DFT results

We ran PET-OMat-S (machine-learned potential) on Mg2Cd2HgTe5 [R3m] (-2.4% biaxial strain in the (0001) plane) and found that its strain energy per atom is 8.393 meV per atom and its half-trace of the in-plane stress tensor (compression negative) is -1.592 GPa.
When cubic CrMn2Pd intermetallic [Fm-3m] is calculated with r2SCAN+rVV10, the magnetization M is 3.1 Bohr magnetons per atom.
When wurtzite cadmium selenide [P63mc] is calculated with WC, the V/N is 28 Å3/atom. Measurements on CdSe (P63mc) find a volume of 28.05 Å³/atom (diffraction).
When cubic manganese ruthenium arsenide MnRu2As [Fm-3m] is calculated with LDA, the V/N is 13 Å3/atom.
We ran vdW-DF3-opt2 on tetragonal titanium hafnium antimonide TiHfSb [I4/mmm] and found that its V/N is 20 Å3/atom.
We ran PBEsol on orthorhombic Ga3AlP2As2 [Pmm2] (under 1.5 GPa pressure) and found that its frequency of the lowest Γ-point optical mode (negative values denote imaginary frequencies) is 67.25 cm-1.
When rhombohedral sodium tantalum bismuth oxide Na2TaBiO6 [R3] is calculated with HSE06, the computed electronic band gap is 2.7 eV.
We ran PBEsol on rhombohedral gallium aluminum antimonide Ga6AlSb7 [R3m] (remark: without LO-TO splitting) and found that its maximum zone-center phonon frequency (no LO-TO splitting) is 321 cm-1.